SrCaB5O9Cl·H2O (P1): calculated and measured properties

### Volume
| source | value | notes |
|---|---|---|
| r²SCAN | 10.42 Å³/atom | calculated |
| HSE | 10.51 Å³/atom | calculated |
| lab | 10.34 Å³/atom | diffraction |